First-principles data

Q: What does PET-OMat-S (machine-learned potential) give for AgAuSn8 [C222] (+2% (100) biaxial strain)?
A: The volume is 26.9 Å³ per atom.

Task: estimate the hybrid DFT (HSE06) result for Ba3MoO6 [R-3].
Answer: volume 18.2 Å³ per atom

When MgTe2 (Pa-3) is measured, the volume is 28.89 Å³/atom (diffraction).
Task: estimate the DFT (r2SCAN) result for MgTe2 [Pnnm].
Answer: volume 30.5 Å³ per atom

Task: estimate the DFT-PBEsol result for CuNb2S5O [P1].
Answer: volume 20.6 Å³ per atom

Task: estimate the DFT (r2SCAN) result for GaB2NAs2 [P3m1] (external pressure of 3 GPa).
Answer: volume 12.9 Å³ per atom

Q: What does PET-OMat-S (machine-learned potential) give for B2 IrAl [Pm-3m] (uniaxial strain ε = -0.75% along [001])?
A: The volume is 13.7 Å³ per atom.

Q: What does PBEsol+D4 give for In2GaBAs4 [Pmm2]?
A: The volume is 22.2 Å³ per atom.

Task: estimate the hybrid DFT (HSE06) result for Sr2Zn4GaSnGe2 [Amm2].
Answer: volume 21.6 Å³ per atom

Task: estimate the hybrid DFT (HSE06) result for Cd3Hg2S4Te [Imm2].
Answer: volume 27.4 Å³ per atom

Task: estimate the hybrid DFT (HSE06) result for Sc2InGaN4 [C2/m].
Answer: volume 11.1 Å³ per atom

Q: What does PET-OMat-S (machine-learned potential) give for MgRh5 [R32] (-1.2% (0001) biaxial strain)?
A: The volume is 14.2 Å³ per atom.

Q: What does r2SCAN+rVV10 give for LaPdGa [C2/m]?
A: The volume is 21.7 Å³ per atom.